Simulation summary

## Ag2BGaO4 (I-4, tetragonal)
DFT-r2SCAN results
B_0: 153 GPa

## Cs2F6Si (Fm-3m, cubic)
DFT-r2SCAN results
B_0: 20 GPa

## C6CuSb2Ti9 (C2/m, monoclinic)
DFT-PBEsol results
B_0: 168 GPa

## O8Sn3Zr (Pmmm, orthorhombic)
DFT-r2SCAN results
B_0: 208 GPa

## Ag2HgSnTe4 (I-4, tetragonal)
r2SCAN+rVV10 results
B_0: 44 GPa

## O7PaSiV (P213, cubic)
DFT-r2SCAN results
B_0: 102 GPa

## Cu3La4N6O6Sr8 (Immm, orthorhombic)
DFT-r2SCAN results
B_0: 97 GPa

## Ga3Ni2 (P3m1, trigonal)
DFT-r2SCAN results
B_0: 138 GPa

## normal spinel Mg2O4Ti
DFT-r2SCAN results
B_0: 167 GPa
experiment: bulk modulus 166 GPa (cubic inverse spinel, powder, 300 K, high-pressure XRD)

## CuPRb2 (Cmcm, orthorhombic)
r2SCAN+rVV10 results
B_0: 24 GPa

## Bi2C2Sc2Zr (R-3m, rhombohedral)
r2SCAN+D4 results
B_0: 63 GPa

## Cs4HfIn4P8Si (I222, orthorhombic)
DFT-PBEsol results
B_0: 27 GPa

## Cl4Li2Mg (P4122, tetragonal)
r2SCAN+rVV10 results
B_0: 34 GPa

## defect chalcopyrite CdIn2Te4 (I-4, tetragonal)
r2SCAN+rVV10 results
B_0: 29 GPa

## C4N4S3 (Pbcn, orthorhombic)
r2SCAN+rVV10 results
B_0: 14 GPa

## AgLiP2S6 (C2/m, monoclinic)
r2SCAN+rVV10 results
B_0: 26 GPa

## CsS4Sc3 (R-3m, rhombohedral)
r2SCAN+rVV10 results
B_0: 73 GPa

## MgN2Zn2 (P-3m1, trigonal)
DFT-PBEsol results
B_0: 141 GPa

## BiLaSrTe (P4/mmm, tetragonal)
r2SCAN+rVV10 results
B_0: 45 GPa

## Ni5O12Ta3 (R-3, rhombohedral)
r2SCAN+U results
B_0: 182 GPa

## BNTi2 (Cmcm, orthorhombic)
DFT-r2SCAN results
B_0: 241 GPa

## GaSiAs (Imm2)
DFT-r2SCAN results
B_0: 79 GPa

## CdGe3O7 (P-1, triclinic)
DFT-r2SCAN results
B_0: 110 GPa

## GdKNi12O32Zn6 (Cm, monoclinic)
r2SCAN+U results
B_0: 153 GPa